{"compound": "LaBiTi2O6", "space_group": "#123", "system": "at 12 GPa", "method": "DFT-PBEsol", "computed band gap Eg [eV]": 0.00}
{"compound": "GaAl2Sb3", "space_group": "#119", "system": "+1% uniaxial strain along [001]", "method": "MACE-MPA-0 (machine-learned potential)", "remark": "without LO-TO splitting", "highest-frequency Γ mode without LO–TO splitting [cm⁻¹]": 291}
{"compound": "ordered CdS0.25Se0.25Te0.5", "space_group": "#6", "system": "-1.5% biaxial strain in the (001) plane", "method": "Stillinger-Weber (force field)", "volume [Å3/atom]": 29.4}
{"compound": "Rb2AgSbI6", "space_group": "#123", "method": "MACE-MPA-0 (machine-learned potential)", "formation enthalpy [eV per atom]": -0.91}
{"compound": "tetragonal LaOBiS2", "system": "+1.5% uniaxial strain along [110]", "experimental value": "unstrained LaOBiS2 (layered BiS2-type, P4/nmm): band gap 1.1 eV (ceramic, 300 K, ultraviolet photoemission)", "method": "HSE06@PBE", "computed direct band gap [eV]": 1.280}
{"compound": "SrLaGaO4", "space_group": "#107", "system": "+2% uniaxial strain along [110], other dimensions held", "method": "DFT (LDA)", "remark": "doubtful", "hole effective mass (harmonic mean over directions) [m0]": 2.285}
{"compound": "PbSnSe2Te", "space_group": "#160", "method": "DFT (LDA)", "computed band gap Eg [eV]": 0.00}
{"compound": "CrNbS4", "space_group": "Cmmm", "system": "-1.5% biaxial strain in the (001) plane", "method": "PET-OMat-S (machine-learned potential)", "volume [Å3/atom]": 19.0}
{"compound": "GaSnTe2", "space_group": "#123", "method": "LAK", "volume [Å3/atom]": 31.5}
{"compound": "InAl2Sb3", "space_group": "#156", "system": "+0.5% uniaxial strain along [0001]", "method": "GW (G₀W₀@PBE)", "computed direct band gap [eV]": 1.227}
{"compound": "HfSSe", "space_group": "#156", "system": "+2.25% shear strain between [1-100] and [0001]", "method": "PBE+D3(BJ)", "lowest ω_opt(Γ) (< 0 if imaginary) [cm⁻¹]": 110.2}
{"compound": "hcp Fe", "space_group": "#194", "method": "PET-MAD-S 1.6 (machine-learned potential)", "lowest ω_opt(Γ) (< 0 if imaginary) [cm⁻¹]": 247.5}